DFT results

Calculations on BiMn2NiO6 (Cmcm) with PBE+U yield a max. atomic spin moment m_s of 3.690 μB.
With HSE06, we obtain for TaMo₃S₅Se₃ (P3m1, no. 156) (+1% biaxial strain in the (0001) plane) (remark: doubtful) a max. atomic spin moment m_s of 0.024 μB.
With HSE06, we obtain for a freestanding sheet of Ge₂MoCrTe₆ a max. atomic spin moment m_s of 3.489 μB.
Calculations on MnTiO₄ (Cmmm, no. 65) with LDA yield a max. atomic spin moment m_s of 2.461 μB.
With PBEsol, we obtain for Rb₃CrBr₆ (I4/mmm, no. 139) a max. atomic spin moment m_s of 2.883 μB.
Calculations on a sheet of NiBr2 with HSE06 yield a max. atomic spin moment m_s of 1.519 μB.
With SCAN, we obtain for Ti₂NbVO₈ (Immm, no. 71) a max. atomic spin moment m_s of 1.669 μB.
Calculations on beta-LiVAsO₅ with PBE+U yield a max. atomic spin moment m_s of 1.036 μB.
Calculations on CsNiP₃O₉ (P6̄c2, no. 188) with r2SCAN yield a max. atomic spin moment m_s of 1.770 μB.
With PBE+U, we obtain for Sr₃FeIr₂O₉ (Cmcm, no. 63) a max. atomic spin moment m_s of 4.240 μB.
Calculations on ZnNi₃O₄ (R3̄m, no. 166) (+2% biaxial strain in the (0001) plane, other dimensions held) with mBJ yield a max. atomic spin moment m_s of 1.740 μB.
Calculations on La₃FeAl₂O₉ (P4/mmm, no. 123) (-3% biaxial strain in the (001) plane) with LDA (remark: doubtful) yield a max. atomic spin moment m_s of 2.167 μB.
With PBE, we obtain for Ni₄TiSiO₈ (F4̄3m, no. 216) (+1.6% uniaxial strain along [001]) a max. atomic spin moment m_s of 1.542 μB.
With r2SCAN, we obtain for Li₂VOF₄ (Cmcm, no. 63) a max. atomic spin moment m_s of 1.030 μB.
With r2SCAN, we obtain for Cr₂CoV₆O₁₈ (P1̄, no. 2) a max. atomic spin moment m_s of 2.840 μB.
Calculations on Ni4TiGeO8 (F-43m) (+2.25% biaxial strain in the (111) plane) with r2SCAN yield a max. atomic spin moment m_s of 1.645 μB.
Experiment gives CaCu3Ti4O12 (Im-3) an ordered moment of 1 μB (perovskite-like, powder, for Cu, neutron diffraction). With PBE, we obtain for CCTO (CaCu₃Ti₄O₁₂) a max. atomic spin moment m_s of 0.556 μB.
Calculations on CrFe₃ (R3̄m, no. 166) with PBE (remark: not the ground state; doubtful) yield a max. atomic spin moment m_s of 1.620 μB.
With r2SCAN, we obtain for a freestanding sheet of MgMnBr₄ a max. atomic spin moment m_s of 4.516 μB.
Calculations on KNaNiF₄ (Fmm2, no. 42) (-2% biaxial strain in the (110) plane) with r2SCAN yield a max. atomic spin moment m_s of 1.700 μB, a strain-induced change in total energy of 4.010 meV atom⁻¹ and a direction-averaged in-plane stress σ_ip (positive for tension) of -2.142 GPa.
Experimentally, YCrO3 (Pnma) has an ordered moment of 2.96 μB (for Cr, 4.2 K). With PBE+U, we obtain for YCrO₃ (Pnma, no. 62) (remark: not the ground state) a max. atomic spin moment m_s of 2.801 μB.
With r2SCAN, we obtain for LaVNbO₆ (C2, no. 5) a max. atomic spin moment m_s of 0.980 μB.
Calculations on Ba₃Mn₂S₈ (R3̄m, no. 166) with PBEsol (remark: not the ground state) yield a max. atomic spin moment m_s of 1.709 μB.
With WC, we obtain for FePtGe₂ (P2₁, no. 4) (+2.4% biaxial strain in the (001) plane, other dimensions held) a max. atomic spin moment m_s of 1.743 μB.
Experimentally, Li2MnO3 (C2/m) has an ordered moment of 2.29 μB (for Mn, roughly, at 10 K, by neutron diffraction, on a single crystal). Calculations on layered Li2MnO3 (C2/m) with LDA yield a max. atomic spin moment m_s of 2.518 μB.
Calculations on MgCoV₂O₇ (C2, no. 5) with r2SCAN yield a max. atomic spin moment m_s of 2.630 μB.
Calculations on Fe₄MnO₈ (C2/m, no. 12) with r2SCAN yield a max. atomic spin moment m_s of 4.420 μB.
Calculations on K₂CuV₂O₇ (P4̄2₁m, no. 113) with r2SCAN yield a max. atomic spin moment m_s of 0.640 μB.
Calculations on Ba₂ZrRuO₆ (P4/mmm, no. 123) with r2SCAN (remark: doubtful) yield a max. atomic spin moment m_s of 1.563 μB.
Calculations on Zr₈CoPd₂Cd (P4/mmm, no. 123) with PBE yield a max. atomic spin moment m_s of 0.850 μB.
Calculations on Ba₅SrMn₆O₁₈ (P6̄m2, no. 187) with PBE+U yield a max. atomic spin moment m_s of 3.020 μB.
With PBE+U, we obtain for Ag₂Cr₂MnO₇ (P4̄2₁m, no. 113) a max. atomic spin moment m_s of 4.500 μB.